| Crystal | Space group | Case | measured | Method | Remark | Result |
|---|---|---|---|---|---|---|
| La₂CuVO₆ | P4/mmm | - | - | GGA-PBEsol | - | N(E) within ~0.2 eV of EF 0.364 states/eV per atom; spin polarization ratio near the Fermi energy 53.26 %; max. atomic spin moment ms 0.635 μB |
| Fe₄Co₅Pt | Cmmm | - | - | GGA-PBEsol | - | N(E) within ~0.2 eV of EF 0.963 states/eV per atom; spin polarization ratio near the Fermi energy -64.10 %; max. atomic spin moment ms 2.580 μB |
| HfMoN₂ | P6̄m2 | - | - | GGA-PBE | - | N(E) within ~0.2 eV of EF 0.638 states/eV per atom; avg. Fermi velocity vF 2.712 10⁵ m/s |
| W₃Mo₃B₂P₂ | Amm2 | +2% isotropic strain within the (001) plane | - | GGA-PBE | - | N(E) within ~0.2 eV of EF 0.551 states/eV per atom; strain energy Es 13.11 meV/atom; average in-plane stress (tensile positive) 7.910 GPa |
| TiSnSe₄ | P2/m | biaxially strained by -3% in the (100) plane, cell otherwise fixed | - | LDA | - | N(E) within ~0.2 eV of EF 0.272 states/eV per atom; strain energy Es 19.09 meV/atom; average in-plane stress (tensile positive) -4.836 GPa |
| PtZnAl4 | I422 | -0.8% uniaxial strain along [001] | - | LDA | - | N(E) within ~0.2 eV of EF 0.346 states/eV per atom; strain energy Es 0.559 meV/atom; uniaxial stress (tension positive) -1.504 GPa |
| Au₇Cu₃ | C2 | biaxially strained by +3% in the (100) plane, cell otherwise fixed | - | WC | doubtful: the k-mesh, or the interpolation on it, may be too coarse | N(E) within ~0.2 eV of EF 0.349 states/eV per atom |
| MnFeCo4Ni2 | P3m1 | - | - | r²SCAN | - | N(E) within ~0.2 eV of EF 0.659 states/eV per atom; spin polarization ratio near the Fermi energy -53.05 %; max. atomic spin moment ms 3.065 μB |
| YAg₄In | F4̄3m | -1% isotropic strain within the (001) plane | - | vdW-DF | doubtful | N(E) within ~0.2 eV of EF 0.079 states/eV per atom |
| Al₂NP | R3̄m | - | - | r²SCAN | - | N(E) within ~0.2 eV of EF 0.178 states/eV per atom; avg. Fermi velocity vF 8.432 10⁵ m/s |
| Sr2RuHfO6 | I4/m | - | - | GGA-PBE | - | N(E) within ~0.2 eV of EF 0.282 states/eV per atom; spin polarization ratio near the Fermi energy -98.77 %; max. atomic spin moment ms 1.401 μB |
| BaSrIrO4 | I4mm | +2.4% biaxial strain in the (001) plane, other dimensions held | - | vdW-DF-C09 | - | N(E) within ~0.2 eV of EF 0.589 states/eV per atom |
| FeCo₃PtNi₃ | P4̄m2 | - | - | GGA-PBEsol | - | N(E) within ~0.2 eV of EF 1.112 states/eV per atom; spin polarization ratio near the Fermi energy -60.31 %; max. atomic spin moment ms 2.634 μB |
| RuIr₂ | P3̄m1 | - | - | GGA-PBE | - | N(E) within ~0.2 eV of EF 0.919 states/eV per atom; avg. Fermi velocity vF 6.320 10⁵ m/s |
| ThIrAl | P-62m | - | - | LAK | - | N(E) within ~0.2 eV of EF 0.525 states/eV per atom |
| TaNbCo₆ | P4/mmm | - | - | LDA | - | N(E) within ~0.2 eV of EF 0.994 states/eV per atom |
| CsTlBr₃ | Pm3̄m | +1.5% [110] uniaxial strain | - | PBE+D4 | - | N(E) within ~0.2 eV of EF 0.233 states/eV per atom; strain energy Es 0.480 meV/atom; uniaxial stress (tension positive) 0.261 GPa |
| HfZr₂TiSi₄ | Pmm2 | - | - | LAK | - | N(E) within ~0.2 eV of EF 0.401 states/eV per atom |
| L10 FeNi | P4/mmm | +2% isotropic strain within the (001) plane | unstrained Fe0.5Ni0.5 (alloy, Fm-3m): ordered moment 2.54 μB (single crystal, for Fe, 300 K, disordered, neutron scattering) | rSCAN | - | N(E) within ~0.2 eV of EF 0.666 states/eV per atom; avg. Fermi velocity vF 4.830 10⁵ m/s; spin polarization ratio near the Fermi energy -59.00 %; max. atomic spin moment ms 2.940 μB; strain energy Es 6.668 meV/atom; average in-plane stress (tensile positive) 5.107 GPa |
| ZrNbSi₂ | Pmmm | in the unit cell of ZrHfSi₂ | - | LDA | - | N(E) within ~0.2 eV of EF 0.596 states/eV per atom; avg. Fermi velocity vF 4.872 10⁵ m/s |
| TiNi₃ | Pm3̄m | in the unit cell of TiPt₃ | - | r²SCAN | - | N(E) within ~0.2 eV of EF 0.939 states/eV per atom; avg. Fermi velocity vF 1.169 10⁵ m/s; Voigt–Reuss–Hill shear modulus 42.25 GPa; Young's modulus (Voigt–Reuss–Hill average) 92.68 GPa; elastic constant C11 89.20 GPa; elastic constant C12 12.89 GPa |
| MoCoAl2 | P4/mmm | - | - | LDA (VWN) | - | N(E) within ~0.2 eV of EF 0.637 states/eV per atom; avg. Fermi velocity vF 3.811 10⁵ m/s |
| Fe₃Sn | P6₃/mmc | ferromagnetic (0001) planes stacked antiferromagnetically | Fe3Sn (P63/mmc): ordered moment 2.27 μB (single crystal, for Fe, 2 K, SQUID saturation magnetisation per Fe) | r²SCAN | - | N(E) within ~0.2 eV of EF 0.727 states/eV per atom; max. atomic spin moment ms 2.506 μB |
| MoPdGe | P4/nmm | on the lattice of IrPdGe | - | LDA | - | N(E) within ~0.2 eV of EF 0.828 states/eV per atom |